First-principles data

formula  symmetry  system  method  result  measured
TiZr2Rh4Zn  R-3m  -  LDA  average DOS within approximately ±0.2 eV of the Fermi level 0.931 states/eV per atom  -
C6H12CuN2O8  P-1  -  rVV10  G_VRH 8.44 GPa; Hill-averaged Young's modulus 22.11 GPa; highest spin moment of any atom 0.615 μ_B; Hill-averaged Poisson ratio 0.310  -
InScGe2O7  C2  on the lattice of YScGe2O7  PBEsol  directionally averaged hole effective mass (harmonic mean) 1.370 m_e; G_VRH 51.22 GPa; Hill-averaged Young's modulus 135.5 GPa; Hill-averaged Poisson ratio 0.323; speed of sound (longitudinal, polycrystalline) 6.369 km/s  -
copper indium telluride  Pmn21  (001) in-plane biaxial strain of +1.5%  HSE06  calculated min. direct gap 0.429 eV; strain-induced change in total energy 2.284 meV atom⁻¹; mean in-plane normal stress in the tension-positive convention 0.799 GPa  unstrained CuInTe2 (chalcopyrite, I-42d): band gap 0.95 eV (298 K)
ordered Rb0.5K0.5HSO3  P1  under uniaxial strain of +1.5% in the [001] direction  HSE06  calculated E_gap 6.4 eV  -
LaY5Bi6  C2/m  under uniaxial strain of -1.6% in the [100] direction  PBEsol  average DOS within approximately ±0.4 eV of the Fermi level 0.181 states/eV per atom; strain-induced change in total energy 1.466 meV atom⁻¹; stress along the uniaxial loading direction (positive for tension) -0.939 GPa  -
LiOsCl6  R-3m  under an applied pressure of 1 GPa  AM05  highest spin moment of any atom 1.766 μ_B  -
PVO4  Cmcm  -  HSE06  mass density 4.013 g cm⁻³; mean NN distance 1.700 Å; cell parameter a 5.228 Å; b lattice parameter 8.654 Å; c 5.339 Å; mean distance d_avg of the 6 nearest atoms from the P site 1.721 Å  a = 5.232, b = 7.774, c = 6.285 Å (X-ray diffraction, on the paper's own axes)
ordered PbMg0.5Zn0.5S2  Pmm2  -  r2SCAN  electron band mass 0.35 m_e  -
Sr3HfZrO7  I4mm  on the lattice of Sr3HfTiO7  PBEsol  directionally averaged hole effective mass (harmonic mean) 1.313 m_e  -
CuCd2ScTe4  Fmm2  -  B3PW91  calculated E_gap 2.5 eV  -
AgBSi4N4  P-43m  -  PBEsol  volume 28 Å^3/atom  -
scheelite-type hafnium germanate  -  (110) in-plane biaxial strain of +1.2%  r2SCAN  c 10.60 Å; mass density 8.383 g cm⁻³; mean NN distance 1.834 Å; minimum first-shell coordination distance d_min of Ge 1.776 Å; distance from germanium to the furthest atom in its first coordination sphere 1.784 Å; lattice strain perpendicular to the (110) planes -0.964 %  unstrained HfGeO4 (I41/a): a = 4.862, c = 10.497 Å
ordered Cd0.25Zn0.75Se0.75Te0.25  R3m  -  PBEsol  cell parameter a 4.139 Å; c 40.70 Å; mass density 5.553 g cm⁻³; mean NN distance 2.476 Å  -
TaWZr2C4  R-3m  on the lattice of VWZr2C4  r2SCAN  calculated E_gap 0.0 eV  -
PbGe2Si5  Pmm2  under an applied pressure of 6 GPa  HSE06  calculated min. direct gap 0.588 eV  -